Task: estimate the DFT-PBE result for the (110) face of tetragonal MgHf₂N₃I (P4/mmm) (9.0-Å-thick slab).
Answer: electron affinity (EA) 4.66 eV

Q: What does DFT-PBEsol give for the (11-20) surface of Li3N (P6/mmm) (12.6 Å film)?
A: The electron affinity (EA) is 2.93 eV.

Q: What does r2SCAN+rVV10 give for an isolated sheet of orthorhombic PbSn₃O₄ (Pmm2) (2L) (remark: doubtful)?
A: The electron affinity (EA) is 3.94 eV.

Task: estimate the PBE+D3(BJ) result for an isolated sheet of monoclinic ordered Hf₀.₇₅Zr₀.₂₅Se₂ (P2/m) (1L).
Answer: electron affinity (EA) 5.03 eV

Q: What does DFT-PBE give for the (10-10) surface of w-BN (P63mc) (6.6 Å film)?
A: The electron affinity (EA) is 1.29 eV.
Experiment gives BN (cubic, F-43m) an electron affinity of -0.3 eV.

Q: What does r2SCAN+D4 give for the (110) surface of zinc-blende CdTe (F-43m) (7.0 Å film)?
A: The electron affinity (EA) is 3.56 eV.
In the lab, CdTe (cubic, F-43m) shows an electron affinity of 4.28 eV.

Task: estimate the hybrid DFT (HSE06) result for an isolated sheet of cadmium dibromide.
Answer: electron affinity (EA) 3.53 eV

Task: estimate the DFT-PBEsol result for the (010) face of orthorhombic GeSi₂ (Imma) (5.8 Å thick hydrogen-passivated film).
Answer: electron affinity (EA) 3.25 eV

Q: What does DFT-PBE give for the (11-20) surface of Mg2SSe (R3m) (4.1 Å film)?
A: The electron affinity (EA) is 3.24 eV.

Task: estimate the HSE06@PBE result for the (010) face of orthorhombic MgCdHgTe₃ (Imm2) (9.2-Å-thick slab).
Answer: electron affinity (EA) 3.74 eV

Task: estimate the DFT (r2SCAN) result for the (110) surface of zinc-blende CdSe (F-43m) (6.6 Å film).
Answer: electron affinity (EA) 4.00 eV
In experiments on CdSe (wurtzite, P63mc), the electron affinity is 4.95 eV (300 K).

Q: What does DFT-PBEsol give for the (001) face of monoclinic Al₂Ge₂O₇ (C2/c) (4.6-Å-thick slab)?
A: The electron affinity (EA) is 3.31 eV.

Task: estimate the DFT (r2SCAN) result for the (010) surface of Y2O3 (Pccn) (6.1 Å film).
Answer: electron affinity (EA) 2.74 eV
In experiments on Y2O3 (Ia-3), the electron affinity is 1.84 eV.

Task: estimate the DFT-PBE result for a slab model of the (010) surface of YScInN₃ (thickness t ≈ 7 Å (ordered-cell indices)).
Answer: electron affinity (EA) 2.70 eV

Q: What does DFT (r2SCAN) give for the (112̄0) face of trigonal ordered Cd₀.₅Mg₀.₅Te (P3m1) (4.6-Å-thick slab)?
A: The electron affinity (EA) is 3.09 eV.

Q: What does DFT-PBE give for a slab model of the (110) surface of disodium selenide (t ≈ 10 Å, outermost Na atoms replaced with Ag)?
A: The electron affinity (EA) is 4.96 eV.

Task: estimate the DFT (r2SCAN) result for a (11-20) film of InGaNAs (about 7 Å thick (on the ordered crystal's own axes), with P for the outermost As).
Answer: electron affinity (EA) 4.61 eV

Task: estimate the DFT-PBE result for the (010) face of orthorhombic potassium trichlorocadmate (Pnma) (8.1-Å-thick slab).
Answer: electron affinity (EA) 3.49 eV

Q: What does DFT (r2SCAN) give for the (010) surface of GeSiO4 (Cmmm) (12.3 Å film)?
A: The electron affinity (EA) is 5.09 eV.

Q: What does PBE+D3(BJ) give for an isolated sheet of epsilon-indium(II) selenide (1L)?
A: The electron affinity (EA) is 4.37 eV.
Experimentally, InSe (layered, R3m) has an electron affinity of 4.45 eV (few layers).

Q: What does DFT (r2SCAN) give for the (11-20) surface of Sn2SiGe3 (P3m1) (4.2 Å film, hydrogen-capped)?
A: The electron affinity (EA) is 3.05 eV.

Q: What does DFT-PBEsol give for the (112̄0) face of trigonal trimagnesium diphosphide (P3̄m1) (8.3-Å-thick slab)?
A: The electron affinity (EA) is 3.46 eV.

Task: estimate the DFT-PBEsol result for the (010) surface of Au2O3 (Fdd2) (6.5 Å film).
Answer: electron affinity (EA) 6.09 eV

Task: estimate the PBE+D3(BJ) result for a sheet of ZrS2 (P63mc) (3 layers) (remark: doubtful).
Answer: electron affinity (EA) 5.32 eV